DFT results

[HSE06] rhombohedral GeCrTe3 (R-3, #148), freestanding sheet, 1 layer: theoretical band gap = 0.99 eV; vs experiment: bulk GeCrTe3 (R-3): band gap = 0.6 eV (indirect, approximate)
[HSE06@PBE] monoclinic ZrSn2S6 (C2/m, #12), freestanding sheet, 1 layer: theoretical band gap = 1.89 eV
[PBE] TaZr3Si4 (Pm): theoretical band gap = 0.00 eV
[PBE] monoclinic SnSi2CGe2 (010) surface (Cm, #8), 5.5 Å film: theoretical band gap = 0.00 eV
[HSE06] HfSe2 (hafnium diselenide), freestanding sheet: theoretical band gap = 1.13 eV
[PBEsol] zinc-blende CdSe (F-43m), (110) surface, 17.2 Å film: theoretical band gap = 0.97 eV; vs experiment: bulk CdSe (zincblende, F-43m): band gap = 1.7 eV (300 K)
[PBE] Cd4SSeTe2 (Cm), (010) surface, 8.8 Å film: theoretical band gap = 1.48 eV
[HSE06] rhombohedral GeBi2Te4 (R3m, #160) (remark: doubtful: the k-points may have missed a band edge, or a crossing of bands): theoretical band gap = 0.49 eV; vs experiment: GeBi2Te4 (R-3m): band gap = 0.2 eV (0 K)
[PBE0] SnSiGe (Cm), (010) surface, 4.2 Å film, hydrogen-capped: theoretical band gap = 3.28 eV
[HSE06@PBE] monoclinic GeSi2N4 (P2_1/m, #11): theoretical band gap = 5.21 eV
[HSE06] ferroelectric LiNbO3 (R3c), (11-20) surface, 10.3 Å film: theoretical band gap = 4.49 eV; vs experiment: bulk LiNbO3 (R3c): optical gap = 3.83 eV (optical absorption)
[PBEsol] hexagonal TiSe (titanium monoselenide) (P6_3/mmc, #194), (10-10)-oriented surface, 8.7 Å film: theoretical band gap = 0.00 eV
[rev-vdW-DF2] Sn2SSe (P21/m): theoretical band gap = 0.64 eV
[LDA] norsethite BaMgC2O6 (11-20) surface (R-3m, #166), 10.1 Å film: theoretical band gap = 3.73 eV
[PBEsol] orthorhombic Ru3Rh (001) surface (Cmcm, #63), 4.3 Å film: theoretical band gap = 0.00 eV
[revPBE] CdZnSe2 (R3m), (11-20) surface, 8.1 Å film: theoretical band gap = 1.83 eV; vs experiment: bulk CdZnSe2 (alloy, F-43m): band gap = 2.1 eV (experimental value quoted from Adachi's 2009 compilation)
[HSE06@PBE] niningerite (magnesium sulfide), (110)-oriented surface, 5.5 Å film: theoretical band gap = 1.77 eV
[PBE0@PBE] wurtzite boron nitride (10-10) surface, 13.3 Å film: theoretical band gap = 6.04 eV; vs experiment: bulk BN (hexagonal, P63/mmc): band gap = 5.8 eV (298 K)
[r2SCAN+rVV10] Sn3GeSe8 (P-3m1): theoretical band gap = 0.30 eV
[HSE06] orthorhombic TlPbI3 (thallium lead iodide) (Cmcm, #63): theoretical band gap = 2.91 eV; vs experiment: band gap = 2.25 eV (single crystal)
[r²SCAN] trigonal InGaAsSb (11-20) surface (P3m1, #156), 8.6 Å film: theoretical band gap = 1.23 eV
[PBE] monoclinic GeSiN2O (Cc, #9): theoretical band gap = 3.65 eV
[r²SCAN] periclase (magnesium oxide), (110)-oriented surface, 7.4 Å film: theoretical band gap = 2.47 eV; vs experiment: bulk MgO (rock salt, Fm-3m): band gap = 7.7 eV
[LDA] Si3N4, (0001) film, about 7 Å thick, with P for the outermost N: theoretical band gap = 1.41 eV
[PBEsol] monoclinic Ga4AlAs4Sb (010) surface (Cm, #8), 8.1 Å film: theoretical band gap = 0.86 eV
[HSE06@PBE] trigonal GaAlN2 (11-20) surface (P3m1, #156), 9.5 Å film: theoretical band gap = 3.47 eV
[WC] orthorhombic InS (Pnnm), (010) surface, 21.4 Å film: theoretical band gap = 0.00 eV; vs experiment: bulk InS (β, orthorhombic, Pnnm): band gap = 2.07 eV (indirect)
[PBEsol] orthorhombic Na3PN2O6 (Imm2, #44): theoretical band gap = 2.33 eV
[PBEsol] Y2ScAlO6 (R-3), (11-20) surface, 8.2 Å film: theoretical band gap = 3.71 eV
[HSE06@PBE] orthorhombic Ge2Si (001) surface (Cmcm, #63), 13.1 Å film, hydrogen-capped: theoretical band gap = 0.91 eV
[MS2] hexagonal Pd3Hg (P6_3/mmc, #194): theoretical band gap = 0.00 eV
[LDA] monoclinic Nb2TiVO8 (Cm, #8): theoretical band gap = 0.00 eV